Computed values

compound	symmetry	case	functional	remark	result	observed
Au₃TaS₄ (gold tantalum sulfide)	P-43m	-	HSE06	-	theoretical minimum direct band gap 2.158 eV	-
TaP (tantalum monophosphide)	I4₁md	-2.4% uniaxial strain along [001]	PBEsol	-	E_strain 6.799 meV/atom; σ (uniaxial, tension positive) -5.886 GPa	-
YRuIr	Imma	+1.5% biaxial strain in the (001) plane	PBEsol	-	density of electronic states g(E) within roughly 0.2 eV on either side of the Fermi level 0.979 states/eV per atom; E_strain 5.354 meV/atom; average in-plane normal stress (+ tensile, − compressive) 3.303 GPa	-
MgV₂F₆ (magnesium vanadium fluoride)	C2/m	-	LDA	not the ground state	net magnetic moment μ 0.67 μB per atom	-
Sn₂PbSi (tin lead silicide)	R3m	on the lattice of Sn2GeSi	PBEsol	-	density of electronic states g(E) within roughly 0.2 eV on either side of the Fermi level 0.207 states/eV per atom	-
MnRhF6	R-3	on the lattice of CoRhF6	BLYP	-	net magnetic moment μ 0.50 μB per atom	-
Hf₂BSe	R3m	on the lattice of Hf2CSe	r²SCAN	-	resistivity–mean free path product in the basal plane 12.79 10⁻¹⁶ Ω m²; ρ0λ along c 36.57 10⁻¹⁶ Ω m²	-
WRh	Pmma	-	PBEsol	-	theoretical Eg 0.00 eV	WRh (phase not stated): band gap = 0 eV (a metal, no gap)
Na₂O (sodium monoxide)	P4₂/mnm	-	LDA	-	formation energy per atom -1.41 eV atom⁻¹	Na2O (Fm-3m): formation enthalpy = -415.9 kJ/mol, or -1.437 eV/atom (298 K)
intermetallic Y₂Rh₂In	Immm	-	PET-OMat-S (machine-learned potential)	without LO-TO splitting	top zone-centre optical mode 187 cm^-1	-
Ti₃Te₅Se	R3	-	r2SCAN+SOC	-	density of electronic states g(E) within roughly 0.2 eV on either side of the Fermi level 0.409 states/eV per atom	-
intermetallic SrLaPt₂Zn₂	P-3m1	-	BEEF-vdW	-	lowest Γ-point phonon frequency excluding acoustic modes (imaginary reported as negative) 49.45 cm^-1	-
YAgTiS₄ (yttrium silver titanium sulfide)	Imma	-	PET-OMAD-S+D3(BJ) (machine-learned potential)	-	incompressibility 78 GPa	-
L10 AuCu	P4/mmm	-1% uniaxial strain along [100]	HSE06	-	volume 14.8 Å³/atom	unstrained AuCu (P4/mmm): volume = 14.39 Å³/atom (diffraction)
Ge₂HfO₄	P4₂/mbc	-	MACE-MPA-0 (machine-learned potential)	-	incompressibility 53 GPa	-
Ca₃SiO	Imma	-	HSE06	-	theoretical minimum direct band gap 0.589 eV	band gap = 0.87 eV (powder, diffuse reflectance)
CsK₃S₂ (cesium potassium sulfide)	P-4m2	-	PET-MAD-S 1.6 (machine-learned potential)	without LO-TO splitting	top zone-centre optical mode 183 cm^-1	-
AlP (aluminum monophosphide)	P4₂/mnm	-3% biaxial strain in the (100) plane	r2SCAN+D3(BJ)-ATM	-	volume 20.6 Å³/atom	-
intermetallic NiPtAl₂	P4/mmm	-	PBEsol	-	lowest Γ-point phonon frequency excluding acoustic modes (imaginary reported as negative) 107.9 cm^-1	-
Y3InO	Pm-3m	-	WC	-	density of electronic states g(E) within roughly 0.2 eV on either side of the Fermi level 0.551 states/eV per atom	-
CoGe2I6	C2/m	-	PBEsol	-	maximum local spin moment 2.228 μ_B	-
tetragonal diplatinum silicide	-	-	PBEsol	-	intrinsic resistivity at 300 K 4.2 μΩ cm	Pt2Si (I4/mmm): resistivity = 35.2 μΩ cm (film, 295 K, four-point probe)
NaScO₂ (sodium scandium oxide)	I-42d	-	PBEsol	-	volume 15.1 Å³/atom	NaScO2 (R-3m): volume = 11.77 Å³/atom (diffraction)
Co3Si	P63/mmc	+2.4% uniaxial strain along [0001]	LDA	-	volume 10.0 Å³/atom	-
CdBe4S2Se3	Imm2	-1.5% uniaxial strain along [010]	HSE06	-	theoretical minimum direct band gap 3.021 eV	-
tialite (dialuminium titanium pentaoxide)	-	-	r2SCAN+D3(BJ)	-	lowest Γ-point phonon frequency excluding acoustic modes (imaginary reported as negative) 171.5 cm^-1; average high-frequency dielectric constant 3.847; zero-frequency electronic refractive index (directional average) 1.961	refractive index = 2.04 (orthorhombic, at 589 nm, greatest principal value)
Zr4N3	I4/mmm	-	PBEsol	-	incompressibility 221 GPa	-
Ti2PtAg	P4/mmm	-	LDA (VWN)	-	density of electronic states g(E) within roughly 0.2 eV on either side of the Fermi level 1.139 states/eV per atom; average band velocity magnitude at EF 3.771 10⁵ m/s	-
Eu2FeH6	Fm-3m	-	N12	without LO-TO splitting	top zone-centre optical mode 1570 cm^-1	-
K2ZrTaO6	Fm-3m	-	SevenNet-l3i5 (machine-learned potential)	-	Hill-averaged shear modulus GH 72.89 GPa; modulus of elasticity (Hill average) 189.5 GPa; single-crystal elastic constant C11 312.7 GPa; single-crystal elastic constant C12 80.16 GPa; single-crystal elastic constant C44 52.82 GPa; Hill-averaged Poisson ratio 0.300	-
Sn3Si4C3	R3m	-	PET-OMat-S (machine-learned potential)	-	Hill-averaged shear modulus GH 43.68 GPa; modulus of elasticity (Hill average) 111.8 GPa; single-crystal elastic constant C11 134.0 GPa; single-crystal elastic constant C12 41.47 GPa; single-crystal elastic constant C13 61.36 GPa; single-crystal elastic constant C33 184.3 GPa	-
Ba3PtO4	I4/mmm	-0.5% biaxial strain in the (001) plane	r²SCAN	-	average high-frequency dielectric constant 5.036; zero-frequency electronic refractive index (directional average) 2.244; double refraction (ne − no) -0.207	-